DFT results

Calculations on palmierite-type Ba₃Nb₂O₈ in R3̄m, No. 166 with LDA yield a calculated largest E_g near the Fermi energy of 4.425 eV and a calculated energy gap between occupied and unoccupied states of 4.425 eV.
With HSE06, we obtain for the V_Sn× defect (site 1 of 2) in orthorhombic Sn₃GeO₈ in C222, No. 21 (36 atoms per supercell) a calculated largest E_g near the Fermi energy of 1.015 eV, a calculated energy gap between occupied and unoccupied states of 0.616 eV, a total spin moment per cell of 4 Bohr magnetons and a highest spin moment of any atom of 0.792 Bohr magnetons.
Measurements on undoped ZnGeP2 (I-42d) find a band gap of 2.05 eV (experimental pseudodirect gap quoted from Landolt-Börnstein). Calculations on Te substituting for Ge in chalcopyrite ZnGeP2 in I-42d (1 in 8) with sX-LDA yield a calculated largest E_g near the Fermi energy of 0.253 eV and a calculated energy gap between occupied and unoccupied states of 0.000 eV.
With HSE06, we obtain for triclinic Pb₂Cd₆Se₅Te₃ in P1, No. 1 a calculated largest E_g near the Fermi energy of 1.493 eV and a calculated energy gap between occupied and unoccupied states of 1.493 eV.
With PBEsol+D3(BJ), we obtain for hexagonal LaHBr₂ in P6₃/mmc, No. 194 a calculated largest E_g near the Fermi energy of 3.529 eV and a calculated energy gap between occupied and unoccupied states of 3.529 eV.
With r2SCAN+SOC, we obtain for the Bi_Ge defect in rhombohedral ZnGeSn₂O₆ in R3, No. 146 (on 1 of 4 sublattice sites) a calculated largest E_g near the Fermi energy of 1.272 eV and a calculated energy gap between occupied and unoccupied states of 0.000 eV.
Measurements on undoped SrBi2O6 (P-31m) find an optical gap of 2.0 eV (diffuse reflectance). Calculations on Ru substituting for Bi in SrBi2O6 in P-31m (1 in 6) with HSE06 yield a calculated largest E_g near the Fermi energy of 2.158 eV, a calculated energy gap between occupied and unoccupied states of 2.158 eV, a total spin moment per cell of 3 Bohr magnetons and a highest spin moment of any atom of 2.080 Bohr magnetons.
Calculations on trigonal Sr₃Ti₂SnO₉ in P3̄m1, No. 164 with DD-r2SCANH yield a calculated largest E_g near the Fermi energy of 4.875 eV and a calculated energy gap between occupied and unoccupied states of 4.875 eV.
In the lab, undoped GaAs0.4P0.6 (alloy, F-43m) shows a band gap of 2.1 eV (300 K). With DD-r2SCANH, we obtain for the V_Ga× defect (next to 3 As and 1 P) in orthorhombic Ga₅P₃As₂ in Imm2, No. 44 (50 atoms per supercell) a calculated largest E_g near the Fermi energy of 1.476 eV and a highest spin moment of any atom of 0.183 Bohr magnetons.
Calculations on the N_O defect (site 3 of 6) in monoclinic CdSn₃Zn₂O₆ in Pm, No. 6 (on 1 of 12 sublattice sites) with optB88-vdW yield a calculated largest E_g near the Fermi energy of 0.312 eV and a calculated energy gap between occupied and unoccupied states of 0.000 eV.
With HSE06, we obtain for the Pb_La defect (site 2 of 2) in triclinic La₂W₂O₉ in P1̄, No. 2 (on 1 of 4 sublattice sites) a calculated largest E_g near the Fermi energy of 2.892 eV and a calculated energy gap between occupied and unoccupied states of 0.000 eV.
With rSCAN, we obtain for triclinic Ca₂CrN₃ in P1̄, No. 2 a calculated largest E_g near the Fermi energy of 0.989 eV and a calculated energy gap between occupied and unoccupied states of 0.989 eV.